Computed values

Q: What does DFT-HSE06 give for CaO6Sr2W in I4/m, #87?
A: The calculated minimum direct band gap is 4.59 eV.
When CaO6Sr2W (double perovskite, P21/c) is measured, the band gap is 3.51 eV (powder, optical gap quoted from earlier work).

Q: What does r2SCAN+rVV10 give for Br2ClCu4I in P-42m, #111?
A: The ρ is 5.34 g/cm3 and the cohesive energy per atom is 3.11 eV/atom.

Q: What does r2SCAN+U give for BaMoO3 in P2_1/m, #11?
A: The largest local moment is 1.04 μ_B, the μ_0M_s is 0.00 T and the energy change from FM to the most stable non-FM ordering is -93 meV per magnetic atom.

Task: estimate the G0W0 with the Bethe-Salpeter equation (from r2SCAN) result for H4MgP2 in P-4m2, #115.
Answer: energy of the lowest-lying direct excitonic state at the G₀W₀+BSE level 4.35 eV and calculated excitonic binding energy entering the optical bandgap 1.30 eV

Task: estimate the DFT-r2SCAN result for ZrSnTe in P4/nmm.
Answer: E_form -0.78 eV/atom

Task: estimate the r2SCAN+rVV10 result for Cs2S in P4/nmm, #129.
Answer: calculated energy band gap 2.71 eV

Task: estimate the DFT-r2SCAN result for CsLuMnTe3 in Cmcm, #63.
Answer: ρ 5.66 g/cm3, formation energy ΔEcp relative to the most competing phases -12 meV per atom and cohesive energy per atom 3.80 eV/atom

Q: What does DFT-r2SCAN give for Na2Mn2Si2O7 in C2?
A: The E_form is -2.47 eV/atom.

Q: What does DFT-PBE give for CuLuPt2 in Fm-3m, #225?
A: The magnetization M is 0.00 μ_B/atom.

Task: estimate the DFT-r2SCAN result for ScSi2Zr in Amm2, #38.
Answer: magnetization M 0.00 μ_B/atom

Q: What does r2SCAN+rVV10 give for Cu2O4PdTl2 in I4/mmm, #139?
A: The calculated energy band gap is 0.00 eV.

Q: What does DFT-r2SCAN give for Ca2GeZn in P2_1/m, #11?
A: The magnetization M is 0.00 μ_B/atom.